Compound & Space group & Case & Method & Remark & Result & experiment \\
\hline
Sn₂Ti₃Zr₃ & P6̄m2, hexagonal & 1:1 superlattice & SCAN & - & reflectance R at λ = 589 nm 55.72 %; n(589 nm) 2.847; optical constant k at λ = 589 nm 3.304; n(193 nm) 1.674; optical constant k at λ = 193 nm 2.618 & - \\
PtIrCe₂Si₂ & Imm2, orthorhombic & 1:1 superlattice & DFT (PBEsol) & - & heat of formation -0.98 eV/atom & - \\
InAlAg₂Se₄ & Pm, monoclinic & 1:1 superlattice & WC & - & average DOS within approximately ±0.4 eV of the Fermi level 0.075 states/eV per atom & - \\
SnNiBa & C2/m, monoclinic & - & SevenNet-0 (machine-learned potential) & - & heat of formation -0.50 eV/atom & - \\
WMoSiGe₃ & Cm, monoclinic & 2:2 superlattice & r²SCAN-L & - & average DOS within approximately ±0.4 eV of the Fermi level 0.210 states/eV per atom & - \\
ZnSiAsP & P-4 & 2 + 2 superlattice & HLE17 & - & mh* (harmonic average over directions) 0.373 m₀ & - \\
Rb₂Sn₂AsBi & P3m1, trigonal & - & DFT (PBEsol) & - & heat of formation -0.30 eV/atom & - \\
FeCrSi₂ & Fm3̄m, cubic & - & MS-PBEl & doubtful: it includes the strain energy of another functional's geometry & heat of formation -0.13 eV/atom & - \\
MnCuNaTe₂ & P3m1, trigonal & - & DFT-LDA & - & total magnetic moment per atom 1.00 μ_B/atom & - \\
FeCo2Si & Fm-3m & - & DFT (PBEsol) & - & average DOS within approximately ±0.4 eV of the Fermi level 1.155 states/eV per atom; spin polarization ratio near the Fermi energy -67.68 %; largest single-site spin moment (m_max) 2.666 μB; magnetocrystalline anisotropy energy E_MCA (positive favors an easy axis) 0.000 meV atom⁻¹; MAE density (easy axis if positive) 0.000 MJ/m³; orbital part of the moment on the most strongly magnetic element 0.067 μB & ordered moment = 2.6 μB (L2_1 full Heusler, for Fe, 300 K, XMCD at L2) \\
NbSeS & R3m, rhombohedral & 4:4 superlattice & rVV10 & - & elastic constant C33 54.05 GPa; elastic constant C44 9.44 GPa; VRH Poisson's ratio 0.288 & - \\
In₂Ru & P4/mmm, tetragonal & - & SCAN & - & average DOS within approximately ±0.4 eV of the Fermi level 0.449 states/eV per atom & - \\
Ga₂Mn₂Se₅ & - & 2D sheet, parallel bilayer, Se-on-Se stacking & HSE06 hybrid DFT & - & largest single-site spin moment (m_max) 4.595 μB & - \\
Nb2RuPt3 & R-3m & - & TASK & - & theoretical band gap 0.00 eV & - \\
NiAs-type AlP & P63/mmc & - & PET-MAD-S 1.6 (machine-learned potential) & - & heat of formation -0.44 eV/atom & AlP (zincblende, F-43m): formation enthalpy = -164.4 kJ/mol (298.15 K) \\
TaNbPd & P4/mbm & 1 + 1 superlattice & TM & - & theoretical band gap 0.00 eV & - \\